First-principles data

DFT-r2SCAN run on Cd2SSe, freestanding sheet (remark: without LO-TO splitting) finished: maximum zone-center phonon frequency (no LO-TO splitting) = 232 1/cm
DFT-PBE run on monoclinic CaMgTe4 in P2_1/c (remark: without LO-TO splitting) finished: maximum zone-center phonon frequency (no LO-TO splitting) = 207 1/cm
Tersoff (force field) run on orthorhombic GeSi2 in Imm2, at a pressure of 0.5 GPa (remark: without LO-TO splitting) finished: maximum zone-center phonon frequency (no LO-TO splitting) = 518 1/cm
PET-OMAD-S (machine-learned potential) run on hcp aluminium, [1-100], [11-20] shear strain component = +4.5% (remark: without LO-TO splitting) finished: maximum zone-center phonon frequency (no LO-TO splitting) = 319 1/cm
DFT-PBEsol run on tetragonal Ti2PdZn in P4/mmm, (001)-plane biaxial strain: +2%, cell clamped out of plane (remark: without LO-TO splitting) finished: maximum zone-center phonon frequency (no LO-TO splitting) = 238 1/cm
PBE+D3(BJ) run on cadmium(II) telluride, +1% [111] uniaxial strain, lateral dimensions fixed (remark: without LO-TO splitting) finished: maximum zone-center phonon frequency (no LO-TO splitting) = 142 1/cm [measured: unstrained CdTe (F-43m): highest zone-centre phonon = 141 cm⁻¹ (Raman scattering)]
DFT-PBEsol run on monoclinic TlCu7O4 in C2/m (remark: without LO-TO splitting) finished: maximum zone-center phonon frequency (no LO-TO splitting) = 691 1/cm
DFT-r2SCAN run on quartz (silicon(IV) oxide) in P3_221, at a pressure of 1.5 GPa (remark: without LO-TO splitting) finished: maximum zone-center phonon frequency (no LO-TO splitting) = 1159 1/cm [measured: SiO2 (P3221) at ambient pressure: highest zone-centre phonon = 1157 cm⁻¹ (1.5 K, infrared reflectivity fit)]
PET-OMat-S (machine-learned potential) run on trigonal Sn3Si3C2 in P3m1 (remark: without LO-TO splitting) finished: maximum zone-center phonon frequency (no LO-TO splitting) = 799 1/cm
DFT-PBEsol run on rhombohedral NaBiZr2O6 in R3, (10-10) plane strained biaxially by +2% (remark: without LO-TO splitting) finished: maximum zone-center phonon frequency (no LO-TO splitting) = 749 1/cm
PET-OMAD-S (machine-learned potential) run on HT-lithium cobalt dioxide, +1.5% [0001] uniaxial strain (remark: without LO-TO splitting) finished: maximum zone-center phonon frequency (no LO-TO splitting) = 589 1/cm [measured: unstrained LiCoO2 (rhombohedral layered, R-3m): highest zone-centre phonon = 595 cm⁻¹ (Raman spectroscopy)]
PET-OMat-S (machine-learned potential) run on tetragonal CoWSi2 in P4/mmm (remark: without LO-TO splitting) finished: maximum zone-center phonon frequency (no LO-TO splitting) = 406 1/cm
Tersoff (force field) run on orthorhombic GeSi5 in Imm2, +2% [001] uniaxial strain (remark: without LO-TO splitting) finished: maximum zone-center phonon frequency (no LO-TO splitting) = 527 1/cm
MACE-MPA-0 (machine-learned potential) run on tetragonal YPdAlO4 in I4mm (remark: without LO-TO splitting) finished: maximum zone-center phonon frequency (no LO-TO splitting) = 726 1/cm
PET-OMat-S (machine-learned potential) run on rhombohedral digallium trisulfide in R-3c, keeping the In2S3 lattice (remark: without LO-TO splitting) finished: maximum zone-center phonon frequency (no LO-TO splitting) = 240 1/cm [measured: unstrained Ga2S3 (Cc): highest zone-centre phonon = 407 cm⁻¹ (powder, Raman scattering)]
PET-MAD-S 1.6 (machine-learned potential) run on trigonal Ga2InSb3 in P3m1 (remark: without LO-TO splitting) finished: maximum zone-center phonon frequency (no LO-TO splitting) = 212 1/cm